{"compound": "zero-dimensional perovskite Br₆Cs₄Pb", "space_group": "R3̄c", "method": "AM05", "remark": "without LO-TO splitting", "highest phonon wavenumber at q = 0 (without LO–TO splitting) [cm⁻¹]": 117, "lab value": "Br6Cs4Pb (R-3c): highest zone-centre phonon 126 cm⁻¹ (film, Raman spectroscopy)"}
{"compound": "Magnéli phase O₇V₄", "method": "r2SCAN", "V spin moment [Bohr magnetons]": 1.28}
{"compound": "ISSc", "space_group": "Pmmn", "system": "structure from r2SCAN with the rVV10 vdW correction", "method": "G₀W₀@PBE", "calculated smallest direct band-gap energy Eg,dir [eV]": 3.32}
{"compound": "pyrite-type NiS2", "space_group": "Pa-3", "method": "HSE06+D3", "remark": "D3 may have made this false", "formation energy from the elements [eV per atom]": -0.7, "lab value": "formation enthalpy -131.38 kJ/mol, or -0.45388 eV/atom (cubic, 298.15 K)"}